First-principles data

HSE gives SiPBr (space group No. 31) a theoretical electronic band gap of 2.79 eV.
HSE gives Na2AgAs (space group No. 63) a theoretical electronic band gap of 1.25 eV.
HSE gives Bi2CdZrO6 (space group No. 146) a theoretical electronic band gap of 4.24 eV.
r²SCAN predicts that HfGeTe4 (space group Pmn21) has a theoretical electronic band gap of 0.83 eV. When HfGeTe4 (Cmc21) is measured, the optical gap is 0.6 eV (assuming an indirect gap, at room temperature, from a Tauc plot of absorption).
r²SCAN gives Hf4PdAg (space group P4/mmm) a theoretical electronic band gap of 0.00 eV.
HSE gives Cs3AgSi4 (space group No. 59) a theoretical electronic band gap of 1.66 eV.
r²SCAN gives YPd2Al (space group P63/mmc) a theoretical electronic band gap of 0.00 eV.
HSE gives InGaN2 (space group No. 156) a theoretical electronic band gap of 1.45 eV. Experimentally, In0.5Ga0.5N (alloy, wurtzite, P63mc) has a band gap of 1.75 eV (film, 295 K, optical absorption).
HSE predicts that KBeF3 (potassium trifluoroberyllate) (space group No. 62) has a theoretical electronic band gap of 9.33 eV.
r²SCAN predicts that NaLiAg2O2 (space group No. 72) has a theoretical electronic band gap of 1.27 eV.
GW (G0W0 from r2SCAN) predicts that SeO2 (selenious anhydride) (space group No. 40) (start: r²SCAN) has a theoretical electronic band gap of 5.62 eV.
DD-RSH-CAM with spin-orbit coupling predicts that La4(BH4)2(BO3)3(OH) (space group No. 5) has a theoretical electronic band gap of 7.44 eV.
HSE gives PbSiO3 (lead(II) metasilicate) (space group No. 13) a theoretical electronic band gap of 4.24 eV.
HSE gives Rb2PtCl6 (rubidium chloroplatinate) (space group No. 225) a theoretical electronic band gap of 3.16 eV.
G0W0 with spin-orbit coupling predicts that RbNaO (space group No. 129) has a theoretical electronic band gap of 4.69 eV.
HSE gives Li3H(OH)2 (space group No. 11) a theoretical electronic band gap of 5.22 eV.